CuPt2Pd2 (Cmcm, No. 63) was studied in PBEsol, where its bulk modulus equals 231 GPa. Within MACE-MPA-0 (machine-learned potential), NiW4MoTa6 (Imm2, No. 44) is found to have a bulk modulus of 271 GPa. Within MACE-MPA-0 (machine-learned potential), In2Ag6Au3 (C2/m, No. 12) is found to have a bulk modulus of 85 GPa. SnZnF6 (R-3, No. 148) was studied in PBEsol, where its bulk modulus equals 23 GPa. Ga6MoNb (P4/mmm, No. 123) (on the lattice of NbMoAl6) was studied in PBEsol, where its bulk modulus equals 136 GPa. Within MACE-MPA-0 (machine-learned potential), TiNbMo5 (Fmm2) is found to have a bulk modulus of 251 GPa. Sn3NiFe2 (Cmmm, No. 65) was studied in PET-OMat-S (machine-learned potential), where its bulk modulus equals 98 GPa. Within r2SCAN, boron carbide (B13C2) is found to have a bulk modulus of 230 GPa. In experiments on it, the bulk modulus is 239 GPa (trigonal boron carbide, ordered, single crystal, 293 K, single-crystal XRD in diamond anvil cell). Within PET-OMat-S (machine-learned potential), ZnCoMn2C (P4/mmm, No. 123) is found to have a bulk modulus of 143 GPa. MnPdHf (I4mm, No. 107) was studied in PBEsol (remark: not the ground state), where its bulk modulus equals 146 GPa. TaZrSr2O6 (Fm-3m, No. 225) (on the lattice of Ba2ZrTaO6) was studied in PBEsol, where its bulk modulus equals 151 GPa. Within r2SCAN, CrSbO4 (Cmmm) is found to have a bulk modulus of 231 GPa. TaCl3Br (C2/m, No. 12) was studied in LDA, where its bulk modulus equals 26 GPa. Within HSE06+D3, Xe (Fm-3m, No. 225) is found to have a bulk modulus of 2 GPa. Experiment gives Xe (fcc, Fm-3m) a bulk modulus of 3.64 GPa (low temperature). Within PET-OMat-S (machine-learned potential), Ga5InP6 (Pmm2, No. 25) is found to have a bulk modulus of 72 GPa. Within Stillinger-Weber (force field), Zn2CdTe3 (P3m1, No. 156) is found to have a bulk modulus of 50 GPa. Ga3AlTe6 (R-3, No. 148) was studied in MACE-MPA-0 (machine-learned potential), where its bulk modulus equals 34 GPa. SnSiSSe3 (P21/m, No. 11) was studied in PET-OMAD-S+D3(BJ) (machine-learned potential) (remark: doubtful: it relaxed to a cell whose proportions differ from the given one's by over 8%), where its bulk modulus equals 46 GPa. TiAlCuSe4 (I-4, No. 82) was studied in PBEsol, where its bulk modulus equals 35 GPa. Within MACE-MPA-0 (machine-learned potential), Ga2Co4FeMn (R3m, No. 160) (R3m order with 75% unlike pairs) is found to have a bulk modulus of 182 GPa. Within PET-MAD-S 1.6 (machine-learned potential), PdK2H6 (Fm-3m, No. 225) is found to have a bulk modulus of 18 GPa. CrAgTe2 (R-3m, No. 166) was studied in PBEsol, where its bulk modulus equals 48 GPa. Within PET-OMat-S (machine-learned potential), Ni6CrTi (Pmm2, No. 25) is found to have a bulk modulus of 194 GPa. Within PBEsol, VSi2 (I4/mmm, No. 139) is found to have a bulk modulus of 185 GPa. Measurements on VSi2 (P6222) find a bulk modulus of 167.2 GPa (single crystal, Hill average of measured single-crystal elastic constants).